DFT results

Measurements on S (Fddd) find a volume of 25.78 Å³/atom (diffraction). Calculations on S (P3₁21) with RPBE+D3 (remark: doubtful: it relaxed to a cell whose proportions differ from the given one's by over 8%) yield an atomic volume of 27.1 A^3/atom.
Experimentally, YAlO3 (P63/mmc) has a volume of 12.34 Å³/atom (diffraction). Calculations on YAlO₃ (R3m) with SevenNet-0 (machine-learned potential) yield an atomic volume of 12.1 A^3/atom.
Calculations on RuRhAgAl (F4̄3m) with r²SCAN yield an atomic volume of 14.5 A^3/atom.
With r²SCAN, we obtain for ordered InP₀.₂₅As₀.₇₅ (R3m) (+2.4% uniaxial strain along [11-20]) an atomic volume of 28.1 A^3/atom.
With rev-vdW-DF2, we obtain for CrTaTe₄ (P2/m) (spins alternating (010) planes) an atomic volume of 26.7 A^3/atom.
When LaP (Fm-3m) is measured, the volume is 27.18 Å³/atom (diffraction). Calculations on rock-salt LaP with GGA-PBEsol yield an atomic volume of 26.8 A^3/atom.
With GGA-PBE, we obtain for W₄Hf₃Si₅ (Cm) (-0.75% biaxial strain in the (001) plane) an atomic volume of 16.6 A^3/atom.
In the lab, NaI (Fm-3m) shows a volume of 33.90 Å³/atom (diffraction). Calculations on rock-salt NaI with r²SCAN yield an atomic volume of 33.8 A^3/atom.
Calculations on SnGe₂Se₃ (P4/mmm) with GGA-PBEsol yield an atomic volume of 23.2 A^3/atom.
Calculations on Mg2SSe (P-4m2) with PBE+D4 yield an atomic volume of 24.7 A^3/atom.
Calculations on ordered In₀.₇₅Al₀.₂₅N (C2/m) (-1% uniaxial strain along [010]) with GFN1-xTB (tight binding) yield an atomic volume of 13.3 A^3/atom.
As measured, unstrained PbSe (Fm-3m) has a volume of 28.71 Å³/atom (diffraction). Calculations on rock-salt PbSe (+0.8% uniaxial strain along [110]) with GGA-PBEsol yield an atomic volume of 28.5 A^3/atom.
Calculations on ordered W₀.₅Mo₀.₅S₁.₅Se₀.₅ (P3m1) (+0.8% biaxial strain in the (0001) plane) with GFN1-xTB (tight binding) (remark: doubtful: it relaxed to a cell whose proportions differ from the given one's by over 8%) yield an atomic volume of 18.0 A^3/atom.
With GGA-PBE, we obtain for Ge₃Si₂C₇ (Cm) (+1.2% biaxial strain in the (100) plane) an atomic volume of 11.4 A^3/atom.
Experimentally, As (R-3m) has a volume of 21.52 Å³/atom (299 K, diffraction). Calculations on simple cubic As with GGA-PBE yield an atomic volume of 20.5 A^3/atom.
Calculations on Fe₃Co (Imm2) with WC (remark: doubtful) yield an atomic volume of 9.9 A^3/atom.
Calculations on Li₅NCl₂ (R3̄m) (+1.5% uniaxial strain along [1-100]) with optB88-vdW yield an atomic volume of 14.1 A^3/atom.
Calculations on V₂Cl (C222) with GGA-PBE yield an atomic volume of 15.1 A^3/atom.
Calculations on ordered W₀.₅Mo₀.₅Co₃ (P6̄m2) (at 5 GPa) with EAM (force field) yield an atomic volume of 11.8 A^3/atom.
Calculations on LuNi₂B₂C (I4/mmm) (+0.5% biaxial strain in the (110) plane) with r²SCAN yield an atomic volume of 10.5 A^3/atom.
Calculations on Sc2ZnSnO6 (P-6m2) with PET-OMat-S (machine-learned potential) yield an atomic volume of 12.5 A^3/atom.
With PBE+U, we obtain for ordered SrHf₀.₅Ti₀.₅O₃ (P4mm) (remark: doubtful) an atomic volume of 13.4 A^3/atom.
With PBEsol+D3, we obtain for ordered Cd₀.₂₅Zn₀.₇₅O (Cm) (+3.6% biaxial strain in the (001) plane) an atomic volume of 12.9 A^3/atom.
Calculations on Ti₂SnO₆ (C2) (+1% biaxial strain in the (001) plane) with GGA-PBEsol yield an atomic volume of 19.0 A^3/atom.
When unstrained NaH (Fm-3m) is measured, the volume is 14.53 Å³/atom (diffraction). With SCAN, we obtain for NaH (Fm3̄m) (-1% biaxial strain in the (001) plane) an atomic volume of 13.4 A^3/atom.
With PW91, we obtain for Li₂ZrWO₆ (R3) an atomic volume of 11.0 A^3/atom.
Experiment gives GeTe (Fm-3m) a volume of 27.27 Å³/atom (diffraction). Calculations on gamma-GeTe (Pnma) with LDA (remark: doubtful) yield an atomic volume of 24.9 A^3/atom.
Calculations on Cs₃IBr₂ (P6̄m2) with PBEsol+D3(BJ) yield an atomic volume of 46.2 A^3/atom.
As measured, FePt3 (Pm-3m) has a volume of 14.42 Å³/atom (diffraction). Calculations on L12 FePt3 (Pm-3m) with rSCAN (remark: not the ground state) yield an atomic volume of 14.7 A^3/atom.
Calculations on PdNi₃Ge₂Si₂ (Pm) with GGA-PBE yield an atomic volume of 13.7 A^3/atom.
With PET-OMat-S (machine-learned potential), we obtain for TaWCN (P4/mmm) an atomic volume of 10.7 A^3/atom.
Calculations on Ca₂AgIn (Amm2) with GGA-PBEsol yield an atomic volume of 27.5 A^3/atom.